Calculated properties

* PbS (Cmcm): PBEsol (remark: without LO-TO splitting) ω_max(Γ) 208 1/cm; vs experiment: PbS (Fm-3m): highest zone-centre phonon 65 cm⁻¹ (at 300 K)
* LiYH2O (P4/mbm): r²SCAN theoretical density 4.15 g/cm3, signed distance to the hull of all other phases (positive above) 131 meV atom⁻¹, cohesive energy Ec 4.20 eV/atom
* RbNaNb2O6 (Pm): r²SCAN cell volume per atom 13 Å3/atom
* GaSn7 (P-43m): r²SCAN net spin moment 0.0 μ_B/atom
* HfTi2N3 (P-3m1): r²SCAN net spin moment 0.0 μ_B/atom
* cesium hydroxide (CsOH) (P3m1): HSE06 calculated E_gap 4.8 eV
* Sr2PbSe3 (P-3m1): r2SCAN+rVV10 net spin moment 0.0 μ_B/atom
* CsSi4(SeH)3Se7 (P1): r2SCAN+rVV10 theoretical density 3.36 g/cm3, signed distance to the hull of all other phases (positive above) 12 meV atom⁻¹, cohesive energy Ec 3.50 eV/atom
* GeWO4 (Cc): r2SCAN+D4 net spin moment 0.0 μ_B/atom
* CaB3C4N (P-6m2): HSE06 calculated E_gap 1.9 eV
* KNa(NO2)2 (C2/m): r²SCAN net spin moment 0.0 μ_B/atom
* RbSn2F5 (Imm2): an independent-particle absorption spectrum (r2SCAN+rVV10, shifted to HSE06's gap) (remark: on HSE06's gap) constringence 19.6, optical absorption coefficient α at 240 nm 69.99 per μm
* Na2AgAlP2 (Ibam): vdW-DF3-opt2 cell volume per atom 19 Å3/atom
* stibioclaudetite (SbAsO3): HSE06 calculated smallest valence-to-conduction band separation at the same k-point 4.59 eV, calculated band gap with SOC 4.47 eV
* LiScHf2N4 (I-4m2): r²SCAN cell volume per atom 11 Å3/atom
* elpasolite-type K2LiFeF6: PBEsol fraction of the positive thermal expansion canceled by negative-Grüneisen modes at 300 K (PBEsol) 0.0 %
* Rb2GeI2Br2 (Fmm2): r2SCAN+rVV10 cell volume per atom 39 Å3/atom
* RbSb(BF4)F3 (R3): r²SCAN net spin moment 0.0 μ_B/atom
* Mg2HgIn (I4/mmm), without spin polarization: r²SCAN theoretical density 7.00 g/cm3, cohesive energy Ec 1.73 eV/atom, D(EF) 0.34 per eV per atom
* Li3H2F (Cmcm): a symmetry test for piezoelectricity magnitude of d33 along [001] 0.0 pC/N, max. k_t² 0.0 %, highest longitudinal piezoelectric charge constant 0.0 pC/N, largest e33 over all crystal orientations 0.00 C/m2, highest e31,f of a substrate-clamped film 0.00 C/m2, maximum longitudinal piezoelectric voltage coefficient 0 mV m/N
* Cu2IrO3 (C2/m): r²SCAN formation energy per atom -0.6 eV/atom
* CoCuSi2 (Fm-3m): r2SCAN+rVV10 theoretical density 6.64 g/cm3, signed distance to the hull of all other phases (positive above) 396 meV atom⁻¹, cohesive energy Ec 4.62 eV/atom, D(EF) 0.19 per eV per atom
* MgCdCl4 (R-3m): r²SCAN hole effective mass in the heaviest direction 9.09 m₀, splitting between the top two valence bands at the VBM 0.00 eV, smallest splitting between the lowest and next conduction bands near the conduction band minimum 1.77 eV, closest approach in energy of the top valence band to the next lower band around the VBM 0.00 eV, average in-plane hole effective mass (r2SCAN) 4.22 m₀
* BaCa2PtAu3 (Imm2): isotropic Eliashberg theory in PBEsol isotropic Migdal–Eliashberg critical temperature 0.0 K